Calculated properties

According to GGA-PBE, Ni₉Fe₂Mn (P4/mmm, tetragonal) (-1.5% biaxial strain in the (110) plane) has a density of states within about 0.4 eV of the Fermi energy of 0.823 states/eV per atom, a spin polarisation in the vicinity of the Fermi level of -34.39 % and a maximum local spin moment of 3.210 μB. At the GGA-PBEsol level, MoSTe (F4̄3m, cubic) (remark: doubtful: the average over energy may be far from the value at the Fermi level itself, and can even change the other way) shows a density of states within about 0.4 eV of the Fermi energy of 0.693 states/eV per atom. According to GGA-PBEsol, Co₆Ta₇ (R3̄m, rhombohedral) has a density of states within about 0.4 eV of the Fermi energy of 1.021 states/eV per atom. At the GGA-PBEsol level, Mo₃W₂TaN₆ (P3m1, trigonal) (+1.5% biaxial strain in the (11-20) plane, other dimensions held) shows a density of states within about 0.4 eV of the Fermi energy of 0.709 states/eV per atom, an E_strain of 11.60 meV atom⁻¹ and an average in-plane normal stress (+ tensile, − compressive) of 10.30 GPa. According to GGA-PBEsol, MoNbN₂ (P6̄, hexagonal) has a density of states within about 0.4 eV of the Fermi energy of 0.530 states/eV per atom. At the GGA-PBEsol level, NbW3O8 (Cmmm) (+4.5% uniaxial strain along [001]) (remark: doubtful: the cells may differ in a second way, such as a distortion that only some of them made, so their differences needn't come from the stated change) shows a density of states within about 0.4 eV of the Fermi energy of 0.409 states/eV per atom, an E_strain of 47.56 meV atom⁻¹ and a σ_uniaxial (tensile > 0) of 13.18 GPa. According to GGA-PBEsol, MoHfN₂ (C2/m, monoclinic) has a density of states within about 0.4 eV of the Fermi energy of 0.338 states/eV per atom. At the GGA-PBE level, ordered Zr₀.₂₅Ti₀.₇₅Si (Cc, monoclinic) (-0.75% biaxial strain in the (001) plane) shows a density of states within about 0.4 eV of the Fermi energy of 0.400 states/eV per atom, an E_strain of 1.767 meV atom⁻¹ and an average in-plane normal stress (+ tensile, − compressive) of -2.416 GPa. According to GGA-PBEsol, Au₃Fe₃O₈ (R32, rhombohedral) has a density of states within about 0.4 eV of the Fermi energy of 0.600 states/eV per atom, a spin polarisation in the vicinity of the Fermi level of -56.50 % and a maximum local spin moment of 2.443 μB. According to PW91, VGaTe₄ (P2/m, monoclinic) has a density of states within about 0.4 eV of the Fermi energy of 0.557 states/eV per atom and a maximum local spin moment of 1.604 μB. At the DFT-LDA level, pyrite-type PtSb₂ shows a density of states within about 0.4 eV of the Fermi energy of 0.186 states/eV per atom. According to optB88-vdW, Bi₂Y₂AsCl (P3m1, trigonal) has a density of states within about 0.4 eV of the Fermi energy of 0.695 states/eV per atom. At the GGA-PBEsol level, CsCl-type PdMn (+0.5% biaxial strain in the (001) plane) shows a density of states within about 0.4 eV of the Fermi energy of 0.631 states/eV per atom, an E_strain of -1.818 meV atom⁻¹ and an average in-plane normal stress (+ tensile, − compressive) of -2.504 GPa. According to GGA-PBE, δ-MoN (P6₃mc, hexagonal) has a density of states within about 0.4 eV of the Fermi energy of 0.400 states/eV per atom. At the r2SCAN meta-GGA level, Cd₃SeTe₂ (C2/m, monoclinic) (remark: doubtful) shows a density of states within about 0.4 eV of the Fermi energy of 0.225 states/eV per atom. At the r2SCAN meta-GGA level, TaNSe (P2₁/c, monoclinic) (+1.6% uniaxial strain along [010], other dimensions held) shows a density of states within about 0.4 eV of the Fermi energy of 0.108 states/eV per atom. According to GGA-PBE, NiTi₃Si₄ (Pmc2₁, orthorhombic) (+1% biaxial strain in the (001) plane, other dimensions held) has a density of states within about 0.4 eV of the Fermi energy of 0.571 states/eV per atom, an E_strain of 2.649 meV atom⁻¹ and an average in-plane normal stress (+ tensile, − compressive) of 3.133 GPa. According to r2SCAN meta-GGA, Nb₂Sr₃S₇ (C2/m, monoclinic) (remark: doubtful) has a density of states within about 0.4 eV of the Fermi energy of 0.268 states/eV per atom. At the r2SCAN meta-GGA level, V₆CN₅ (P2/m, monoclinic) shows a density of states within about 0.4 eV of the Fermi energy of 0.767 states/eV per atom. At the rSCAN level, Ni₅PdCoFe₇ (P4mm, tetragonal) (-1.5% biaxial strain in the (001) plane) shows a density of states within about 0.4 eV of the Fermi energy of 0.624 states/eV per atom, a spin polarisation in the vicinity of the Fermi level of -58.09 % and a maximum local spin moment of 2.918 μB. At the GGA-PBEsol level, Ti₂TaBa₃O₉ (P4/mmm, tetragonal) shows a density of states within about 0.4 eV of the Fermi energy of 0.193 states/eV per atom. At the GGA-PBEsol level, Ga3Al3N2As4 (P3m1) (on the lattice of In3Al3N2As4) shows a density of states within about 0.4 eV of the Fermi energy of 0.119 states/eV per atom. According to WC, FePt (R3̄m, rhombohedral) (-3% biaxial strain in the (0001) plane) (remark: not the ground state) has a density of states within about 0.4 eV of the Fermi energy of 1.200 states/eV per atom and a maximum local spin moment of 2.243 μB. Measurements on unstrained FePt (P4/mmm) find an ordered moment of 2.8 μB (for Fe). According to GGA-PBE, VNb₂Ta₃N₆ (P3, trigonal) (+2.4% biaxial strain in the (0001) plane, other dimensions held) has a density of states within about 0.4 eV of the Fermi energy of 0.171 states/eV per atom, an E_strain of 26.66 meV atom⁻¹ and an average in-plane normal stress (+ tensile, − compressive) of 15.11 GPa. At the RPBE level, BaAgFeAs2 (F222) shows a density of states within about 0.4 eV of the Fermi energy of 0.387 states/eV per atom and a maximum local spin moment of 3.065 μB. At the revTPSS level, NbRu4MoC6 (P-6m2) (+4.5% uniaxial strain along [0001]) shows a density of states within about 0.4 eV of the Fermi energy of 0.547 states/eV per atom. According to rSCAN, NbWAl10 (R-3) (+2% uniaxial strain along [0001], other dimensions held) has a density of states within about 0.4 eV of the Fermi energy of 0.211 states/eV per atom. At the r2SCAN meta-GGA level, NaNbOH3 (P-1) (at 9 GPa) shows a density of states within about 0.4 eV of the Fermi energy of 0.184 states/eV per atom. At the GGA-PBE level, FeSrCO₂ (P4/mmm, tetragonal) (spins ferromagnetic) shows a density of states within about 0.4 eV of the Fermi energy of 0.423 states/eV per atom, a spin polarisation in the vicinity of the Fermi level of -21.35 %, an isotropic shear modulus μ (Hill approximation) of 56.73 GPa, a Young's modulus E in the Hill approximation of 147.7 GPa, a C11 of 177.8 GPa and a C12 of 103.1 GPa. At the r2SCAN meta-GGA level, Co₆Nb₇ (R3̄m, rhombohedral) (+1.5% biaxial strain in the (0001) plane, other dimensions held) shows a density of states within about 0.4 eV of the Fermi energy of 1.056 states/eV per atom. At the GGA-PBEsol level, NiFeMnO₄ (Imma, orthorhombic) (-0.8% uniaxial strain along [100]) shows a density of states within about 0.4 eV of the Fermi energy of 0.350 states/eV per atom, a spin polarisation in the vicinity of the Fermi level of 69.65 %, a maximum local spin moment of 3.125 μB, an E_strain of 0.390 meV atom⁻¹ and a σ_uniaxial (tensile > 0) of -1.379 GPa. According to r²SCAN+rVV10, TaV4WC6 (P-6) (-1.6% biaxial strain in the (0001) plane) has a density of states within about 0.4 eV of the Fermi energy of 0.812 states/eV per atom.